Computed values

cubic silver (Ag) in Fm-3m
functional: EAM (force field)
shear modulus (Hill average): 29.86 GPa
Young's modulus (Hill average): 81.77 GPa
elastic constant C11: 124.8 GPa
elastic constant C12: 93.83 GPa
elastic constant C44: 46.28 GPa
measured: shear modulus = 30.3 GPa (fcc), Young's modulus = 78 GPa (approximate), C11 = 122 GPa (fcc), C12 = 90.7 GPa (fcc, single crystal, 298 K), C44 = 46.1 GPa (A1, single crystal, 298 K, adiabatic)

PbSb2O6 in R3
functional: r2SCAN+rVV10
shear modulus (Hill average): 38.81 GPa
Young's modulus (Hill average): 95.44 GPa
elastic constant C11: 90.35 GPa
elastic constant C12: 36.80 GPa
elastic constant C13: 27.30 GPa

B4 zinc oxide
functional: SevenNet-l3i5+D3(BJ) (machine-learned potential)
shear modulus (Hill average): 37.18 GPa
Young's modulus (Hill average): 102.3 GPa
elastic constant C11: 191.0 GPa
elastic constant C12: 121.2 GPa
elastic constant C13: 104.1 GPa
elastic constant C33: 199.3 GPa
measured: shear modulus = 47 GPa, Young's modulus = 122 GPa (single crystal), C11 = 209.7 GPa (single crystal), C12 = 121.1 GPa (zincite, single crystal, 298 K), C13 = 105.1 GPa (single crystal), C33 = 221 GPa (hexagonal, single crystal, 293 K, ultrasonic)

B20 CoSi in P213
functional: SevenNet-0 (machine-learned potential)
shear modulus (Hill average): 96.53 GPa
Young's modulus (Hill average): 251.0 GPa
elastic constant C11: 337.5 GPa
elastic constant C12: 145.3 GPa
elastic constant C44: 96.83 GPa
measured: C11 = 345.3 GPa (single crystal, 300 K), C12 = 131.3 GPa (single crystal, 300 K), C44 = 115.9 GPa (single crystal, 300 K)